Computed values

formula & symmetry & case & method & remark & result & lab value \\
\hline
tetragonal ReMnNb$_{10}$ & I4/mmm & - & r²SCAN+rVV10 & - & density of states within about 0.4 eV of the Fermi level 0.911 states/eV per atom & - \\
trigonal Pb$_{2}$Cu$_{2}$ScCa & P$\bar{3}$m1 & (0001) biaxial strain, ε = +1% & PBEsol & doubtful & energy relative to the unstrained cell 1.049 meV/atom & - \\
orthorhombic YTeI & Pmmn & - & r²SCAN+D3(BJ) & - & formation energy -1.80 eV/atom & - \\
orthorhombic LiInK$_{2}$TeSe & I2$_{1}$2$_{1}$2$_{1}$ & - & HSE06 & - & mean electron effective mass 0.31 m_e & - \\
triclinic zinc metatitanate (ZnTiO$_{3}$) & P$\bar{1}$ & - & PBEsol+DMFT & - & largest lasting moment of a d shell in the paramagnet 0.027 μB; largest instantaneous moment of a d shell 1.194 μB & - \\
orthorhombic CoYLa & Immm & - & HSE06 & without LO-TO splitting & highest zone-center phonon frequency 181 cm-1 & - \\
Ni2B & I4/mcm & -2% biaxial strain in the (001) plane & optB88-vdW & - & density of states within about 0.2 eV of the Fermi level 0.554 states/eV per atom & - \\
tetragonal TiHf$_{3}$CN$_{3}$ & P4mm & - & PBEsol & - & phonon-limited resistivity at 300 K 28.3 μΩ cm & - \\
tetragonal Cu$_{2}$BeBr$_{4}$ & I$\bar{4}$2m & - & r²SCANh & - & computed smallest direct gap 3.249 eV & - \\
orthorhombic Al$_{5}$NbTi$_{2}$ & Pmmm & - & PET-OMAD-S (machine-learned potential) & - & volume 15.8 Å³/atom & - \\
hexagonal lanthanum(III) oxide & - & - & MACE-MPA-0+D3(BJ) (machine-learned potential) & - & volume 16.1 Å³/atom & La2O3 (Ia-3): volume 18.62 Å³/atom (diffraction) \\
hexagonal GeSiC$_{2}$ & P$\bar{6}$m2 & - & rev-vdW-DF2 & - & volume 15.1 Å³/atom & - \\